DFT results

At the PBE+U level, La3FePbO8 in Cmcm shows a cell volume per atom of 15.7 Å³ per atom.
At the PBEsol level, CoNiGeSi in Pmm2, #25 (-2.4% (010) biaxial strain) shows a cell volume per atom of 11.6 Å³ per atom.
At the PBE level, gallium aluminum nitride (GaAl2N3) in Cm, #8 (-1% (001) biaxial strain) shows a cell volume per atom of 10.9 Å³ per atom.
At the SevenNet-l3i5 (machine-learned potential) level, nickel silicide (Ni2Si) in Pnma, #62 shows a cell volume per atom of 11.0 Å³ per atom. In experiments on it, the volume is 10.87 Å³/atom (diffraction).